Simulation summary

| Crystal | Symmetry | Case | Functional | Remark | Theoretical minimum vertical band gap [eV] | observed |
|---|---|---|---|---|---|---|
| Sn6S5Se | P-3m1 | - | HSE06@PBE | doubtful: the gap is so narrow that the bands may be crossed or inverted | 0.144 | - |
| Sc2InN3 | P-3m1 | - | GW (G0W0@PBEsol) | - | 3.144 | - |
| ZnCdW2O8 | No. 3 | +1.6% strain along the [100] axis, no transverse cell relaxation | PBE | - | 3.019 | - |
| InLi7O4 | C2/m | - | PBE | - | 1.302 | - |
| γ-CuCl | - | R3m symmetry prior to optimization | GW (G0W0@PBE) | - | 1.691 | band gap = 3.4 eV |
| MgCd7Se3Te5 | No. 8 | +1% strain along the [010] axis, no transverse cell relaxation | PBE+D3(BJ) | - | 0.603 | - |
| Zn2AsI | No. 160 | - | WC | - | 0.275 | - |
| Zn5SeTe4 | No. 44 | - | PBEsol | - | 1.030 | - |
| InGa3O6 | R3 | -2.25% uniaxial strain along [0001] | GLLB-SC | - | 4.386 | In0.5Ga1.5O3 (alloy, monoclinic beta-Ga2O3 type (dominant), C2/m): band gap = 4.55 eV (film) |
| GeSi3 | No. 10 | uniaxial strain ∥ [100]: -0.5% | GFN1-xTB (tight binding) | doubtful: the gap is so narrow that the bands may be crossed or inverted | 0.447 | - |
| GaAlN2 | No. 156 | - | PBEsol | - | 2.602 | - |
| Ba2ZrTiO6 | No. 123 | - | WC | - | 1.999 | - |